Calculated properties

## Cr<sub>2</sub>K<sub>3</sub>P<sub>3</sub>S<sub>12</sub> in P2<sub>1</sub>/c, no. 14
DFT (LDA) results
remark: it relaxed far from the starting structure; in its own antiferromagnetic order
magnetic moment per atom: 0.00 Bohr magnetons per atom

## 1T-CrTe2 in P-3m1
optB86b-vdW results
magnetic moment per atom: 0.82 Bohr magnetons per atom
expt.: saturation moment per atom 0.7 μB (magnetisation)

## FePS3 in C2/m
DFT (LDA) results
magnetic moment per atom: 0.00 Bohr magnetons per atom

## orthoferrite ytterbium ferrite in Pnma, no. 62
PBE0 results
remark: in its own antiferromagnetic order
magnetic moment per atom: 0.00 Bohr magnetons per atom
expt.: saturation moment per atom 0.009 μB (orthoferrite, in a saturating field, weak ferromagnetic moment of canted antiferromagnet)

## Fe2Mo3O8 in P63mc
rev-vdW-DF2 results
remark: in its own antiferromagnetic order
magnetic moment per atom: 0.00 Bohr magnetons per atom

## GdCOB (Ca<sub>4</sub>GdO(BO<sub>3</sub>)<sub>3</sub>) in Cm, no. 8
r2SCAN+D3 results
remark: in its own antiferromagnetic order
magnetic moment per atom: 0.00 Bohr magnetons per atom

## Yb<sub>3</sub>K<sub>6</sub>P<sub>5</sub>S<sub>20</sub> in C2/c, no. 15
revPBE results
magnetic moment per atom: 0.09 Bohr magnetons per atom

## MoBr3 in Pmmn
DFT-PBEsol results
remark: in its own antiferromagnetic order
magnetic moment per atom: 0.00 Bohr magnetons per atom

## chalcopyrite FeAgSe<sub>2</sub>
PBE+U results
magnetic moment per atom: 0.78 Bohr magnetons per atom

## iron orthogermanate (Fe<sub>2</sub>GeO<sub>4</sub>) in Fd-3m, no. 227
B3LYP results
remark: in its own antiferromagnetic order
magnetic moment per atom: 0.00 Bohr magnetons per atom

## LaNiO2 in P4/mmm
r2SCANh results
magnetic moment per atom: 0.01 Bohr magnetons per atom

## europium (Eu) in Im-3m, no. 229
vdW-DF2 results
remark: in its own antiferromagnetic order
magnetic moment per atom: 0.00 Bohr magnetons per atom

## Ni3TeO6 in R3
r2SCAN+U results
remark: in its own antiferromagnetic order
magnetic moment per atom: 0.00 Bohr magnetons per atom

## tetragonal Mo5Si3 in I4/mcm
DFT (LDA) results
magnetic moment per atom: 0.00 Bohr magnetons per atom

## cobalt monoboride (CoB) in Pnma, no. 62
PBE0 results
magnetic moment per atom: 0.00 Bohr magnetons per atom

## cesium tetrachlorocuprate (Cs<sub>2</sub>CuCl<sub>4</sub>) in Pnma, no. 62
DFT-PBEsol results
remark: in its own antiferromagnetic order
magnetic moment per atom: 0.00 Bohr magnetons per atom
expt.: Cs2CuCl4 (tetragonal layered, I4/mmm): saturation moment per atom 0.1557 μB (in the basal plane, 2 K, SQUID magnetization)

## BaFe2Se3 in Pnma
vdW-DF3-opt2 results
remark: in its own antiferromagnetic order
magnetic moment per atom: 0.00 Bohr magnetons per atom

## Heusler SnTiPd<sub>2</sub>
HSE06+D3 results
magnetic moment per atom: 0.00 Bohr magnetons per atom

## Mn<sub>2</sub>BaP<sub>2</sub> in I4/mmm, no. 139
HSE06+D3 results
remark: in its own antiferromagnetic order
magnetic moment per atom: 0.00 Bohr magnetons per atom

## rhombohedral vanadium sesquioxide
optB86b-vdW results
remark: in its own antiferromagnetic order
magnetic moment per atom: 0.00 Bohr magnetons per atom

## uranium diarsenide (UAs<sub>2</sub>) in P4/nmm, no. 129
vdW-DF3-opt2 results
remark: in its own antiferromagnetic order
magnetic moment per atom: 0.00 Bohr magnetons per atom

## Ni<sub>3</sub>Ce<sub>7</sub> in P6<sub>3</sub>mc, no. 186
r2SCAN+rVV10 results
remark: it relaxed far from the starting structure; in its own antiferromagnetic order
magnetic moment per atom: 0.00 Bohr magnetons per atom

## EuLi<sub>2</sub>GeS<sub>4</sub> in I-42m, no. 121
vdW-DF2 results
magnetic moment per atom: 0.87 Bohr magnetons per atom

## alpha-manganese arsenide
vdW-DF2 results
magnetic moment per atom: 1.64 Bohr magnetons per atom
expt.: saturation moment per atom 1.7 μB (hexagonal NiAs-type, single crystal, 0 K, magnetization)